Computed values

With GGA-PBE, we obtain for LiF3 (space group P6222) (no spin) a formation energy of -1.41 eV per atom. Calculations on Ba3LaAs3 (space group R3c) with HSEsol yield a magnetic moment of 0.00 μB per atom. Calculations on CuI (space group Pm) with vdW-DF-cx yield a volume of 26.3 Å³ per atom. When CuI (F-43m) is measured, the volume is 27.74 Å³/atom (diffraction). Calculations on pyrite-type iron ditelluride (space group Pa-3) with GGA-PBE yield a magnetic moment of 0.00 μB per atom. With r2SCAN meta-GGA, we obtain for Li2Cr3OsO8 (space group R-3m) a magnetic moment of 0.00 μB per atom. With r2SCAN meta-GGA, we obtain for Sr2HgSn (space group Fm-3m) a volume of 32.7 Å³ per atom. Calculations on cubic ZnIn2S4 (space group Fd-3m) with r2SCAN+rVV10 yield a density of 4.72 g/cm³, an energy above competing phases of -9 meV/atom and a cohesive energy of 3.59 eV/atom. When it is measured, the density is 4.74 g/cm³ (spinel, prepared at 40 kbar and 670 K, quenched). With r2SCAN+U, we obtain for LiV2F5 (space group I41/amd) a volume of 13.5 Å³ per atom.